First-principles data

Formula & Space group & System & measured & Method & Result \\
\hline
monoclinic NiSbS4 & P2/m & - & - & PBEsol & formation energy -0.20 eV/atom \\
rock-salt CdS & Fm-3m & - & CdS (P63mc): band gap 2.58 eV (at 1.3 K) & HSEsol & calculated band gap 1.12 eV \\
tetragonal Pb3ZrTi2O9 & P4mm & (001) plane strained biaxially by +3% & - & PBEsol & lattice constant a 4.072 Å; lattice constant c 12.09 Å; density 7.888 g/cm³; mean distance to the nearest neighbour 2.070 Å; shortest distance from Pb to its first shell of neighbours 2.513 Å; longest distance from Pb to its first shell of neighbours 2.903 Å \\
trigonal InGa2Sb3 & P3m1 & - & - & PBEsol & volume 30.6 Å³/atom \\
tetragonal TiNiSi4 & P4/mmm & - & - & PBEsol & bulk modulus 149 GPa \\
GePSe3 & P21/c & - & - & PBE & electron effective mass 0.74 m_e \\
TaCrMo2P4 & Pmm2 & - & - & PBEsol & density of states within about 0.2 eV of the Fermi level 0.477 states/eV per atom \\
orthorhombic SiCO4 & Cmmm & - & - & GW (G0W0 from PBE) & calculated band gap 3.80 eV \\
diamond-cubic Ge & Fd-3m & - & microindentation hardness 7.644 GPa, longitudinal speed of sound 5.41 km/s, transverse speed of sound 3.2 km/s (cubic), Debye temperature 360 K (approximate value) & PET-OMAD-S (machine-learned potential) & Vickers hardness (empirical estimate) 5.947 GPa; longitudinal speed of sound in a polycrystal 4.698 km/s; transverse speed of sound in a polycrystal 2.729 km/s; elastic Debye temperature 317.9 K \\
trigonal FeCoNi & P3m1 & +1.5% strain applied along the [0001] axis & unstrained Fe0.333Co0.333Ni0.333 (alloy, Fm-3m): saturation moment per atom 1.702 μB (5 K, SQUID magnetometry) & PBEsol & magnetic moment 1.56 μB/atom \\
YScO3 & P63/mmc & - & - & r2SCAN & formation energy -3.88 eV/atom \\
AlN & P-6m2 & - & AlN (P63mc): electronic permittivity 4.6; AlN (wurtzite, P63mc): refractive index 2.2 (300 K) & r2SCAN & lowest optical phonon at the zone centre (negative if imaginary) 299.7 cm⁻¹; mean electronic relative permittivity 5.493; long-wavelength refractive index (mean over directions) 2.344; birefringence (extraordinary less ordinary index) 0.087 \\